First-principles data

| crystal | space group | case | method | remark | result | expt. |
|---|---|---|---|---|---|---|
| TaSiC2 | P63mc | - | r²SCAN | - | formation energy per atom 0.0 eV atom⁻¹ | - |
| K2NiO2 | I4/mmm | -2.4% biaxial strain in the (001) plane | PW91 | - | average volume per atom 19 Å^3/atom | unstrained K2NiO2 (I4/mmm): volume = 20.06 Å³/atom (diffraction) |
| ordered Mo$_{0.5}$W$_{0.5}$S$_{2}$ | - | free-standing 2D crystal | LDA | - | E$_{vac}$ − E$_{VBM}$ 6.1 eV | - |
| alpha-quartz SiO2 | P3221 | +1.6% biaxial strain in the (0001) plane | r²SCAN | - | strain energy 1.292 meV/atom; average in-plane normal stress (+ tensile, − compressive) 1.390 GPa | - |
| GeRuSc | P$\bar{6}$2m, no. 189 | under biaxial strain of -3.6% in the (0001) plane | r²SCAN | - | strain energy 35.90 meV/atom; average in-plane normal stress (+ tensile, − compressive) -9.677 GPa | - |
| Mg2HgZnSe4 | P4mm | - | PBE+D3 | - | N(E) within ~0.2 eV of E$_{F}$ 0.108 states/eV per atom | - |
| CdPTe$_{3}$ | C2/m, no. 12 | -1.5% uniaxial deformation along [100] | PBE+D3(BJ) | - | average volume per atom 30 Å^3/atom | - |
| HfTaTi2Si4 | Pmmm | - | GGA-PBEsol | - | average volume per atom 15 Å^3/atom | - |
| monoclinic Cr$_{3}$Se$_{4}$ | - | - | GGA-PBE | - | magnetic moment 1.4 Bohr magnetons per atom | - |
| Bi$_{3}$GeS$_{7}$Sb | P3m1, no. 156 | - | GLLB-SC | - | CBM effective mass 0.29 m₀ | - |
| Al4SbPAs2 | Pm | -3% biaxial strain in the (001) plane, other dimensions held | GGA-PBEsol | - | lowest zone-center optical phonon frequency (negative if imaginary) 38.87 cm-1 | - |
| As$_{2}$Ga$_{3}$P | P3m1, no. 156 | - | GGA-PBE | - | speed of sound (shear waves, polycrystal) 3.020 km s⁻¹; Debye temperature from elastic constants 350.3 K | - |
| calcite-type aluminum orthoborate | R$\bar{3}$c, no. 167 | - | LDA | - | calculated bandgap 5.6 eV | - |
| BiKO$_{6}$Pb$_{2}$ | I$\bar{4}$2m, no. 121 | - | GGA-PBEsol | - | formation energy per atom -1.1 eV atom⁻¹ | - |
| ordered PbHf$_{0.5}$Zr$_{0.5}$O$_{3}$ | P4/mmm, no. 123 | at p = 4 GPa | MACE-MPA-0 (machine-learned potential) | - | average volume per atom 14 Å^3/atom | - |
| LiSb | P4/mmm | - | vdW-DF | - | elastic tensor component C$_{13}$ 18.62 GPa; elastic tensor component C$_{33}$ 56.29 GPa; elastic tensor component C$_{44}$ 4.84 GPa; Voigt-Reuss-Hill Poisson ratio ν$_{VRH}$ 0.363; longitudinal acoustic velocity (polycrystalline average) 3.364 km s⁻¹; speed of sound (shear waves, polycrystal) 1.561 km s⁻¹ | - |
| GaAl3O6 | R3 | - | GGA-PBE | - | average volume per atom 9 Å^3/atom | - |
| EuOs$_{2}$Si$_{2}$ | Fddd, no. 70 | - | PBE+U | - | maximum local spin moment 6.700 Bohr magnetons | - |
| Co$_{6}$Mn | Cmcm, no. 63 | - | vdW-DF-cx | doubtful | N(E) within ~0.4 eV of E$_{F}$ 1.433 states/eV per atom; DOS spin polarization near E$_{F}$ -20.56 %; maximum local spin moment 1.225 Bohr magnetons | - |
| CaGeH$_{2}$O$_{4}$ | I$\bar{4}$2d, no. 122 | at p = 6 GPa | HSE06@PBE | - | calculated lowest direct bandgap 6.498 eV | - |
| SrMgTi2O6 | Fm-3m | - | rigid-ion Morse (force field) | - | lowest zone-center optical phonon frequency (negative if imaginary) -172.4 cm-1 | - |
| ClNZn$_{2}$ | P3m1, no. 156 | - | AM05 | doubtful: the gap is so narrow that the bands may be inverted | harmonic average of the effective mass of holes over crystal directions 0.171 m₀ | - |
| InN$_{6}$Sc$_{5}$ | P$\bar{3}$m1, no. 164 | - | GGA-PBEsol | without LO-TO splitting | ω$_{max}$(Γ) 639 cm-1 | - |
| MnPtNi6 | Fm-3m | - | GGA-PBEsol | doubtful | DOS spin polarization near E$_{F}$ -46.40 % | - |
| IrO$_{2}$ (iridium oxide) | Pa$\bar{3}$, no. 205 | - | GGA-PBEsol | - | average volume per atom 10 Å^3/atom | IrO2 (P42/mnm): volume = 10.68 Å³/atom (diffraction) |
| AuZn3 | P-6m2 | on the lattice of AuCu3 | WC | - | N(E) within ~0.2 eV of E$_{F}$ 0.200 states/eV per atom; ⟨v$_{F}$⟩ 10.66 10⁵ m/s | - |
| ordered In$_{0.4}$Ga$_{0.6}$Sb$_{0.2}$As$_{0.8}$ | R3m, no. 160 | - | SevenNet-l3i5+D3(BJ) (machine-learned potential) | - | lowest zone-center optical phonon frequency (negative if imaginary) 27.37 cm-1 | - |
| InAlP2 | P-4m2 | - | GGA-PBEsol | - | average volume per atom 23 Å^3/atom | - |
| ordered HgS$_{0.5}$Se$_{0.25}$Te$_{0.25}$ | P3m1, no. 156 | - | GGA-PBEsol | - | mass density 7.798 g/cc; mean distance to the closest neighbouring atom 2.595 Å; a 4.313 Å; c 14.18 Å; mean bond length between the Hg site and its 4 nearest neighbours 2.652 Å | - |
| La4Ni3O10 | I4/mmm | +1.5% uniaxial strain along [001] | SevenNet-l3i5 (machine-learned potential) | - | strain energy 1.276 meV/atom; σ$_{uniaxial}$ (tensile > 0) 2.150 GPa | - |
| Cd$_{2}$I$_{6}$Zn | P$\bar{3}$m1, no. 164 | - | PBE+D3(BJ) | doubtful | harmonic average of the effective mass of holes over crystal directions 1.976 m₀ | - |
| ZrTiI8 | C2 | -1.5% biaxial strain in the (100) plane, other dimensions held | PBE+D3(BJ) | - | calculated lowest direct bandgap 1.035 eV | - |